First-principles data

Calculations on a neutral tin vacancy (site 1 of 4) in Ge₃SiSn₄ (Pm, No. 6) (32-atom supercell, referenced to the pure elements) with PET-OMAD-S (machine-learned potential) yield a formation energy of 2.14 eV. Calculations on a neutral zirconium-on-hafnium antisite defect (site 3 of 3) in intermetallic Hf₃Zr₄Sn (Pmm2, No. 25) (32-atom simulation cell) with PBE yield a near-Fermi-level density of states (DOS, window half-width ≈ 0.4 eV) of 1.051 states/eV per atom. Calculations on intermetallic LiCrRu₂ (Fm3̄m, No. 225) with r²SCAN yield a near-Fermi-level density of states (DOS, window half-width ≈ 0.4 eV) of 0.719 states/eV per atom. Calculations on VNbSe4 (P21/c) with PET-OMat-S (machine-learned potential) yield a heat of formation of -0.62 eV atom⁻¹. With PBE, we obtain for the (110) facet of orthorhombic tridymite (O₂Si) (C222₁, No. 20) (13.2 Å thick layer) an ionization potential (IP) of 6.51 eV. When O2Si (amorphous) is measured, the ionisation energy is 9.4 eV. With PBE+D3(BJ), we obtain for a free-standing 2D crystal of vanadium platinum selenide (VPt₃Se₈) (P3̄m1, No. 164) (1 layer thick) a net spin moment of 0.08 Bohr magnetons per atom. Calculations on a silicon dopant on an arsenic site in rubidium arsenide (Rb₃As) (P6₃/mmc, No. 194) (1-in-6 replacement) with r²SCAN yield a unit cell dimension a of 6.114 Å, a lattice parameter c of 10.83 Å, an average distance from the impurity site to the 11 nearest atoms of 3.826 Å and a per-atom volume change ΔV/V_0 of 1.892 %. With r²SCAN, we obtain for a neutral antimony vacancy (site 3 of 3) in a sheet of BiSb₃Se₄Te₂ (20-atom simulation cell) (remark: doubtful) a workfunction of 5.84 eV. With PBE, we obtain for a neutral platinum-on-tellurium antisite defect in PtSeTe (P3m1, No. 156) (27-atom simulation cell) a mean outward NN displacement Δr around the defect of -0.197 Å and a maximum host-atom displacement Δr_max of 0.426 Å. With revPBE, we obtain for the (100) surface of HInO2 (Pmn21) (9.9 Å film) (remark: doubtful: it includes the strain energy of another functional's geometry) an E_surf of 1.02 J/m2. Calculations on a free-standing 2D crystal of Ga₂SeTe (P3m1, No. 156) (2-layer stack) with PBE+D3(BJ) yield a cleaving energy of 0.32 J/m2. With LDA, we obtain for a thin film exposing the (100) face of intermetallic ZrGa₃ (~10 Å thick) a near-Fermi-level density of states (DOS, window half-width ≈ 0.2 eV) of 0.581 states/eV per atom. Calculations on a sulfur dopant on an antimony site in As₂Ga₃Sb (P3m1, No. 156) (1-in-4 replacement) with revTPSS (remark: doubtful: it includes the strain energy of another functional's geometry) yield an energy of substitution of -0.41 eV. Calculations on a neutral titanium vacancy in intermetallic TiWAl₆ (P4/mmm, No. 123) (32-atom simulation cell) with revTPSS yield a near-Fermi-level density of states (DOS, window half-width ≈ 0.4 eV) of 0.399 states/eV per atom. Calculations on a thin film exposing the (110) face of lithium aluminum fluoride (LiAlF₄) (thickness ~9 Å, H replacing the outermost F atoms) with PBEsol yield a calculated band gap of 5.53 eV. Calculations on the (001) surface of Ga2Al2GeO8 (C2/m) (7.6 Å film) with r2SCAN+D3(BJ) (remark: doubtful: it includes the strain energy of another functional's geometry) yield an E_surf of 1.65 J/m2. Calculations on cubic AsB with PBE yield a longitudinal acoustic velocity (polycrystalline average) of 7.652 km/s, a v_t (polycrystal) of 4.950 km/s and a Debye temperature derived from elastic moduli of 671.5 K. In experiments on it, the Debye temperature is 800 K (zincblende). With r²SCAN, we obtain for barium strontium hafnium oxide (BaSrHf₂O₆) (Imm2, No. 44) a unit cell dimension a of 5.855 Å, a b-axis lattice constant of 8.244 Å and a lattice parameter c of 5.864 Å. With PBEsol, we obtain for the (112̄0) facet of cobalt germanide (Co₃Ge₂) (P6̄m2, No. 187) (5.8 Å thick layer) an E_surf of 1.73 J/m2. Calculations on CsRb5O2Br2 (I4/mmm) with MACE-MPA-0 (machine-learned potential) yield a heat of formation of -1.37 eV atom⁻¹. Calculations on 2H-GaP with r²SCAN yield a volume of 20.3 Å^3/atom. When GaP (F-43m) is measured, the volume is 20.24 Å³/atom (diffraction). Calculations on the (101̄0) facet of hcp Al (12.3 Å thick layer) with PBEsol yield a near-Fermi-level density of states (DOS, window half-width ≈ 0.2 eV) of 0.432 states/eV per atom. Calculations on the (112̄0) facet of lanthanum yttrium oxide (LaYO₃) (P3m1, No. 156) (7.6 Å thick layer) with PBEsol yield an E_vac − E_CBM of 1.30 eV. With PBEsol, we obtain for MoSi2-type AlAu₂ (I4/mmm, No. 139) a near-Fermi-level density of states (DOS, window half-width ≈ 0.2 eV) of 0.233 states/eV per atom and an average v_F of 11.65 10⁵ m/s.